Calculated properties

Formula  Case  Method  Atomic volume [Å³/atom]  experiment
GaAs  -0.8% uniaxial strain along [110]  SevenNet-0 (machine-learned potential)  23.7  unstrained GaAs (F-43m): volume 22.59 Å³/atom (diffraction)